Calculated properties

[DD-RSH-CAM] ilmenite CdSnO3 (R-3, No. 148): calculated width of the largest electronic gap close to EF = 3.658 eV, calculated HOMO-LUMO gap = 3.658 eV [measured: band gap 3.07 eV (ilmenite)]
[HSE06] copper indium telluride (CuInTe2) (I-42d, No. 122), Ni_Cu, 1 in 10: calculated width of the largest electronic gap close to EF = 0.978 eV, calculated HOMO-LUMO gap = 0.978 eV, net μ_spin per cell = 1 μB, maximum atom-resolved spin moment = 0.952 μB [measured: undoped CuInTe2 (I-42d): band gap 0.95 eV]
[HISS] Mg3Pb3P2TeO14 (P321, No. 150), Ti_P, 1 in 4: calculated width of the largest electronic gap close to EF = 3.378 eV, calculated HOMO-LUMO gap = 1.653 eV, net μ_spin per cell = 1 μB, maximum atom-resolved spin moment = 0.234 μB [measured: undoped Mg3Pb3P2TeO14 (trigonal, P321): band gap 4.96 eV]
[r2SCAN] ordered Cd0.5Hg0.25Zn0.25S (P1, No. 1), F_i (q = 0), 32-atom cell: calculated width of the largest electronic gap close to EF = 1.226 eV, calculated HOMO-LUMO gap = 0.000 eV
[r2SCAN+D3(BJ)] barium tin oxide (BaSn2O3) (Pnna, No. 52), v_Sn (q = 0), 24-atom cell (remark: doubtful): calculated width of the largest electronic gap close to EF = 0.871 eV
[LDA] CsCrP2S7 (C2, No. 5), N_S (site 4 of 4), 1 in 28: calculated width of the largest electronic gap close to EF = 0.543 eV, calculated HOMO-LUMO gap = 0.543 eV
[r2SCAN] Mg3IrO6 (R-3), Pt substituting for Ir (site 2 of 2), 1 in 4 (remark: not the ground state): calculated width of the largest electronic gap close to EF = 0.310 eV, calculated HOMO-LUMO gap = 0.089 eV
[PBEsol+D3(BJ)] ordered Mg0.25Cd0.25Zn0.5O (R3m, No. 160), v_Cd (q = 0), 32-atom cell: calculated width of the largest electronic gap close to EF = 0.708 eV, calculated HOMO-LUMO gap = 0.000 eV
[r2SCAN+D3(BJ)] barium indium vanadium fluoride (BaInVF6) (P3m1, No. 156), He_i (q = 0), 27-atom cell: calculated width of the largest electronic gap close to EF = 1.090 eV, calculated HOMO-LUMO gap = 1.090 eV
[SCAN0] MgSc2GeO6 (R3, No. 146): calculated width of the largest electronic gap close to EF = 7.413 eV, calculated HOMO-LUMO gap = 7.413 eV
[B3LYP] cubic BaSnO3 (Pm-3m): calculated width of the largest electronic gap close to EF = 2.739 eV, calculated HOMO-LUMO gap = 2.739 eV [measured: band gap 3.1 eV (perovskite)]
[sX-LDA] SnGe3SeTe3 (R3m), neutral Te vacancy (next to 6 Ge), 32-atom cell: calculated width of the largest electronic gap close to EF = 0.486 eV, calculated HOMO-LUMO gap = 0.486 eV
[TPSSh] indium phosphide (InP): calculated width of the largest electronic gap close to EF = 1.264 eV, calculated HOMO-LUMO gap = 1.264 eV [measured: band gap 1.34 eV (zincblende, 300 K, direct)]
[r2SCAN] barium magnesium copper antimonide (Ba3Mg2Cu2Sb4) (P-3m1, No. 164), v_Cu (q = 0), 44-atom cell (remark: doubtful: the moment doesn't fit the electron count, so bands are partly filled on this k-mesh): calculated width of the largest electronic gap close to EF = 0.324 eV, calculated HOMO-LUMO gap = 0.000 eV
[r2SCAN+rVV10] zinc aluminum oxide (ZnAl4O7) (C2/c, No. 15): calculated width of the largest electronic gap close to EF = 4.627 eV, calculated HOMO-LUMO gap = 4.627 eV
[HSE06] ordered Mg0.125Cd0.75Hg0.125Te (P1, No. 1), v_Te (q = 0) (site 7 of 8), 32-atom cell: calculated width of the largest electronic gap close to EF = 1.473 eV, calculated HOMO-LUMO gap = 1.473 eV
[r2SCAN] ordered BeSe0.5Te0.5 (I-42d, No. 122), Bi_Te, 1 in 16: calculated width of the largest electronic gap close to EF = 1.788 eV, calculated HOMO-LUMO gap = 0.317 eV
[r2SCAN] M-type GdTaO4 (C2/c, No. 15), Sc_Gd, 1 in 4: calculated width of the largest electronic gap close to EF = 4.330 eV, calculated HOMO-LUMO gap = 4.330 eV
[PBEsol] MgAc2O4 (I4/mmm), neutral O vacancy (next to 2 Mg), 35-atom cell: calculated width of the largest electronic gap close to EF = 2.054 eV, calculated HOMO-LUMO gap = 0.466 eV
[HISS] InGa5Te3Se3, neutral Se-on-Te antisite (site 1 of 3) in a sheet, 36-atom cell: calculated width of the largest electronic gap close to EF = 2.711 eV, calculated HOMO-LUMO gap = 2.711 eV
[HSE06] ordered Na2AuAs0.5Sb0.5 (Amm2, No. 38): calculated width of the largest electronic gap close to EF = 0.725 eV, calculated HOMO-LUMO gap = 0.725 eV
[HSE06] SnGe6Se3Te4 (Cm, No. 8), v_Te (q = 0) (site 1 of 4), 42-atom cell: calculated width of the largest electronic gap close to EF = 0.239 eV, calculated HOMO-LUMO gap = 0.239 eV
[HSE06] GaAlNP (Pmn21, No. 31): calculated width of the largest electronic gap close to EF = 0.563 eV, calculated HOMO-LUMO gap = 0.563 eV
[HSE06] In4AlP4As (Imm2), Si substituting for In (site 3 of 4), 1 in 20: calculated width of the largest electronic gap close to EF = 1.485 eV, calculated HOMO-LUMO gap = 0.000 eV
[DSH] cesium manganese chloride (Cs2MnCl6) (Fm-3m, No. 225), Mn_i (q = 0), 36-atom cell (remark: doubtful): calculated width of the largest electronic gap close to EF = 3.155 eV
[PBEsol] PbSn2ZnS4 (P1), Cu substituting for Zn, 1 in 4: calculated width of the largest electronic gap close to EF = 0.584 eV, calculated HOMO-LUMO gap = 0.000 eV
[HSE06] yttrium scandium nitride (Y3Sc4N7) (I4mm, No. 107): calculated width of the largest electronic gap close to EF = 0.988 eV, calculated HOMO-LUMO gap = 0.988 eV
[WC] ordered Hg0.5Cd0.5Se0.5Te0.5 (R3m, No. 160), v_Te (q = 0), 28-atom cell: calculated width of the largest electronic gap close to EF = 0.626 eV, calculated HOMO-LUMO gap = 0.626 eV
[HSE06] RbAgI2 (I-4m2): calculated width of the largest electronic gap close to EF = 3.299 eV, calculated HOMO-LUMO gap = 3.299 eV
[PBEsol] CsK2InCl6 (R3), Na substituting for K (site 2 of 2), 1 in 6: calculated width of the largest electronic gap close to EF = 3.714 eV, calculated HOMO-LUMO gap = 3.714 eV
[HISS+SOC] ordered MgSe0.5Te0.5 (R3m, No. 160), v_Se (q = 0), 52-atom cell: calculated width of the largest electronic gap close to EF = 2.284 eV, calculated HOMO-LUMO gap = 2.284 eV
[HSE06] lithium manganese oxide (Li3MnO4) (Pmn21, No. 31), F_O (site 1 of 3), 6.25% F: calculated width of the largest electronic gap close to EF = 3.547 eV, calculated HOMO-LUMO gap = 3.547 eV, net μ_spin per cell = 9 μB, maximum atom-resolved spin moment = 2.494 μB